Computed values

CsLiTlBi (R3m) was studied in DFT-PBEsol, where its lowest optical phonon frequency at Γ (imaginary shown as negative) equals 46.76 cm-1.

rutile SnO2 (P42/mnm) (-1.5% biaxial strain in the (100) plane) was studied in r²SCAN+rVV10, where its effective mass of electrons equals 0.23 m₀. Experiment gives unstrained SnO2 (rutile, P42/mnm) an electron mass of 0.24 m_e.

Within r²SCAN+D3(BJ)-ATM, C11H7N (P21) (under 3 GPa pressure) is found to have a V/N of 8.5 Å^3/atom. When C11H7N (P21) at ambient pressure is measured, the volume is 10.20 Å³/atom (100 K, diffraction).

Hf2SnTe6 (C2/m) was studied in HSE06+D3(BJ), where its V/N equals 29.7 Å^3/atom.

WMo3Se3Te5 (P3m1) (under biaxial strain of +1.5% in the (0001) plane) was studied in rev-vdW-DF2, where its E_strain equals 5.228 meV/atom and its average in-plane stress (tensile positive) equals 2.410 GPa.

Within rev-vdW-DF2, montroydite (mercuric oxide) (Pnma) is found to have an effective mass of electrons of 1.10 m₀.

Within r²SCAN+D3(BJ), C18H10Cl2As2O4 (P21/c) is found to have a lowest optical phonon frequency at Γ (imaginary shown as negative) of 27.30 cm-1.

Within DFT (r2SCAN), InAl3P3Sb (Pmm2) (remark: doubtful) is found to have a directional harmonic mean hole mass ⟨1/mh*⟩⁻¹ of 0.288 m₀.

Nb2Mo5 (I4/mmm) was studied in SevenNet-l3i5 (machine-learned potential), where its formation energy per atom equals -0.10 eV atom⁻¹.

Co3PdTe8 (C2/m) (uniaxially strained by -0.8% along [010]) was studied in DFT-PBEsol, where its density of states within about 0.4 eV of the Fermi energy equals 0.521 states/eV per atom, its E_strain equals 0.212 meV/atom and its uniaxial stress σ (positive in tension) equals -0.538 GPa.

Within r²SCAN+D3(BJ), VPt2S2Se4 (P-3m1) (ferromagnetic) is found to have a magnetization M of 0.15 μB/atom.

Si3CSe8 (C2) was studied in DFT-PBEsol, where its effective mass of electrons equals 0.82 m₀.